Computed values

We ran r2SCAN+D4 on delafossite silver aluminium oxide (space group R-3m, #166) (+0.8% equibiaxial strain in (10-10)) and found that its E_strained − E_unstrained is 1.922 meV atom⁻¹ and its average in-plane stress (σxx + σyy)/2 (tensile > 0) is 3.471 GPa.
When V2Pd8NiRu (space group C2/m) (+2.4% uniaxial strain along [010]) is calculated with r2SCAN+SOC, the calculated bandgap is 0.00 eV.
We ran TASK on CsIrS2 (space group R3m) and found that its hole effective mass (harmonic mean over directions) is 0.898 m₀.
We ran SCAN+rVV10 on tetragonal In2TaTi3 (space group P4/mmm, #123) (at a pressure of 7.5 GPa) and found that its volume is 17.2 Å³/atom.
When trigonal Ga2Cu2Ge (space group P-3m1, #164) is calculated with LDA, the calculated bandgap is 0.00 eV.
We ran r2SCAN on tetragonal yttrium vanadate (space group P4/nbm, #125) and found that its calculated bandgap is 2.63 eV. As measured, YVO4 (I41/amd) has a band gap of 3.7 eV (phosphor host, Eu activated).
We ran HSE06 on tetragonal WZn3N4 (space group I-42m, #121) (-3% equibiaxial strain in (100)) and found that its calculated bandgap is 3.15 eV. Measurements on unstrained WZn3N4 (Pmn21) find a band gap of 4.0 eV (powder, diffuse reflectance).
When LaAl3 (space group R-3m) is calculated with WC (remark: doubtful: it includes the strain energy of another functional's geometry), the ΔE relative to P63/mmc is 46.16 meV atom⁻¹.
We ran r2SCAN on tetragonal NiFePt2Ca4N2 (space group I4/mmm, #139) (-0.8% equibiaxial strain in (001)) and found that its magnetization M is 0.23 μB/atom.
When tetragonal Rh3NbTi2 (space group P4/mmm, #123) is calculated with HSE06 (remark: without LO-TO splitting), the highest-frequency Γ mode without LO–TO splitting is 308 cm⁻¹.
When In2Mg (space group I4/mcm) is calculated with PBEsol, the enthalpy of formation is -0.02 eV/atom.
When rhombohedral RbSbTe2 (space group R3m, #160) is calculated with PBEsol (remark: doubtful), the εs is 34.3.
When tetragonal InNbTa2 (space group P4/mmm, #123) (lattice parameters set to Zr2NbIn values) is calculated with HSE12, the calculated bandgap is 0.00 eV.
When CsRbAgCl7 (space group I-4m2) is calculated with PET-MAD-S 1.6+D3(BJ) (machine-learned potential), the enthalpy of formation is -1.20 eV/atom.
When cubic SnMoZr6 (space group Pm-3, #200) is calculated with optB88-vdW, the calculated bandgap is 0.00 eV.
When monoclinic NbBiPb2O6 (space group C2/m, #12) is calculated with MACE-MPA-0 (machine-learned potential), the compression modulus is 116 GPa.
We ran r2SCAN on ε-dititanium nitride (space group P4_2/mnm, #136) (-1.5% uniaxial strain parallel to [110]) and found that its electronic density of states near the Fermi level (within about 0.2 eV) is 0.456 states/eV per atom, its E_strained − E_unstrained is 3.474 meV atom⁻¹ and its uniaxial tensile stress (negative in compression) is -6.053 GPa.
We ran PBEsol on cubic ZnW3 (space group Pm-3n, #223) and found that its volume is 15.0 Å³/atom.
We ran SOGGA on cubic Be3MgSe4 (space group P-43m, #215) and found that its hole effective mass (harmonic mean over directions) is 0.423 m₀, its VRH shear modulus G is 33.43 GPa, its Hill Young's modulus EH is 86.61 GPa, its highest Γ-point phonon frequency of the simulation cell is 545.6 cm⁻¹, its energy of mixing ΔE_mix (reference states: MgSe and BeSe, both in space group F-43m) is 72.97 meV atom⁻¹ and its Poisson's ratio (Hill) is 0.295.
When monoclinic ScInRb2S4 (space group P2/m, #10) is calculated with SCAN (remark: doubtful: it includes the strain energy of another functional's geometry), the enthalpy of formation is -1.53 eV/atom.
We ran r2SCAN on rhombohedral SnMn2ZnO6 (space group R3, #146) and found that its lattice parameter a is 5.157 angstrom, its length of lattice vector c is 14.02 angstrom, its mass per unit volume is 6.016 g/cm3 and its nearest-neighbor distance averaged over all atoms is 1.974 angstrom.
We ran LDA on trigonal Sn3Mg3S4Se2 (space group P3m1, #156) and found that its volume is 20.9 Å³/atom.
When orthorhombic BiNO2F6 (space group Cmmm, #65) is calculated with rVV10, the frequency of the lowest Γ-point optical mode (negative values denote imaginary frequencies) is -36.24 cm⁻¹.
We ran PET-OMat-S (machine-learned potential) on tetragonal AlZrN2 (space group I4_1/amd, #141) (remark: without LO-TO splitting) and found that its highest-frequency Γ mode without LO–TO splitting is 643 cm⁻¹.